## α-GeS, 2D sheet, number of layers: 1
GGA-PBEsol results
IP: 4.99 eV
measured: GeS (orthorhombic (GeS-type, Pnma)): ionisation energy = 5.7 eV (photoemission)

## monoclinic B$_{4}$N$_{3}$P(010) slab (Cm, no. 8), 6.8 Å thick film
GGA-PBE results
IP: 5.58 eV

## trigonal SnCd$_{2}$Se$_{2}$Te(11$\bar{2}$0) slab (P$\bar{3}$m1, no. 164), 8.3 Å thick film
PBE+D3 results
IP: 4.37 eV

## Ga3NPAs (Cm), (010) surface, 5.5 Å film
GGA-PBEsol results
IP: 5.29 eV